First-principles data

TPSS gives W2Co2BP (Pmn2_1) (remark: doubtful: it includes the strain energy of another functional's geometry) a ΔHf of -0.4 eV atom⁻¹.
r2SCAN predicts that ZrTiO4 (Pmn21) has a ΔHf of -3.4 eV atom⁻¹. In the lab, ZrTiO4 (alloy, Pbcn) shows a formation enthalpy of -2024 kJ/mol (298.15 K, oxide-melt solution calorimetry).
MACE-MPA-0 (machine-learned potential) predicts that ordered Sn0.25Ge0.75 (I-42d) has a ΔHf of 0.2 eV atom⁻¹.
PBE gives SrPbSi2O6 (P4/mmm) (remark: doubtful: it includes the strain energy of another functional's geometry) a ΔHf of -2.3 eV atom⁻¹.
LDA predicts that SiGe3O8 (P3m1) (remark: doubtful: it includes the strain energy of another functional's geometry) has a ΔHf of -2.1 eV atom⁻¹.
PBEsol predicts that ordered Ba0.5Sr0.5Rh2Ge2 (C2/m) has a ΔHf of -0.8 eV atom⁻¹.
MACE-MPA-0 (machine-learned potential) gives InSc2N3 (Amm2) a ΔHf of -1.2 eV atom⁻¹.
PBEsol+D3(BJ) predicts that a sheet of BiSbSeTe2 (R3m) (1 layer) has a ΔHf of -0.1 eV atom⁻¹.
PET-MAD-S 1.6 (machine-learned potential) predicts that a sheet of WMoSe4 (Pmmn) (1 layer) (remark: doubtful: it includes the strain energy of another functional's geometry) has a ΔHf of -0.7 eV atom⁻¹.
LDA predicts that L10 NiCu (remark: doubtful: it includes the strain energy of another functional's geometry) has a ΔHf of 0.1 eV atom⁻¹.
PBE predicts that D022 NbPd3 (remark: doubtful: it includes the strain energy of another functional's geometry) has a ΔHf of -0.4 eV atom⁻¹.
PBEsol gives W2Co3Mo3 (C2) a ΔHf of 0.2 eV atom⁻¹.
MACE-MPA-0 (machine-learned potential) predicts that Na2K2H3Cl (I4/mmm) has a ΔHf of -0.6 eV atom⁻¹.
PBE predicts that ordered ZnS0.5Se0.5 (P3m1) has a ΔHf of -0.8 eV atom⁻¹.
r2SCAN predicts that TiSn3S4TeSe3 (Cm) has a ΔHf of -0.6 eV atom⁻¹.
MACE-MPA-0 (machine-learned potential) predicts that SrCu2Sb2 (P4/nmm) has a ΔHf of -0.4 eV atom⁻¹.
PET-OMat-S (machine-learned potential) predicts that Si3Ge2C (Pm) has a ΔHf of 0.3 eV atom⁻¹.
PET-MAD-S 1.6 (machine-learned potential) predicts that ordered Sc0.5Ga0.5N (Pmc2_1) has a ΔHf of -1.3 eV atom⁻¹.
PET-MAD-S 1.6 (machine-learned potential) predicts that a two-dimensional (2D) nanosheet of BiSb3Te6 (Cm) (layer count 1) (remark: doubtful: it includes the strain energy of another functional's geometry) has a ΔHf of 0.0 eV atom⁻¹.
r2SCAN predicts that Cd6ZnTe7 (Cm) has a ΔHf of -0.6 eV atom⁻¹.
LDA predicts that a sheet of MnNiCl2I2 (Cm) (1 layer) has a ΔHf of -0.6 eV atom⁻¹.
PBE predicts that Pb3SnTe4 (P4/mmm) has a ΔHf of -0.4 eV atom⁻¹.
MACE-MPA-0 (machine-learned potential) predicts that ZrSi2GeO8 (P2/m) has a ΔHf of -2.6 eV atom⁻¹.
PBE gives Ni3Au2Ag3Sn4 (P2/m) a ΔHf of 0.0 eV atom⁻¹.
PBEsol gives FeWCoNi (Cmme) a ΔHf of -0.1 eV atom⁻¹.
r2SCAN+rVV10 gives Pb5Sn2S4Se3 (Imm2) a ΔHf of -0.6 eV atom⁻¹.
PBE+D3 gives a sheet of alpha-SnO (P4/nmm) (1 layer) (remark: doubtful: it includes the strain energy of another functional's geometry) a ΔHf of -1.1 eV atom⁻¹.
PBEsol gives HfZrC2 (Pmmn) a ΔHf of -1.0 eV atom⁻¹.
r2SCAN+rVV10 predicts that Ta3Nb2 (C2/m) (remark: doubtful: it includes the strain energy of another functional's geometry) has a ΔHf of 0.0 eV atom⁻¹.
PBE predicts that In2Al3Ga3N2As6 (C2) has a ΔHf of -0.3 eV atom⁻¹.
rev-vdW-DF2 predicts that WMoGe2Si2 (C2/m) (remark: doubtful: it includes the strain energy of another functional's geometry) has a ΔHf of -0.1 eV atom⁻¹.
SevenNet-0+D3(BJ) (machine-learned potential) predicts that GaAlO3 (R3c) has a ΔHf of -2.5 eV atom⁻¹.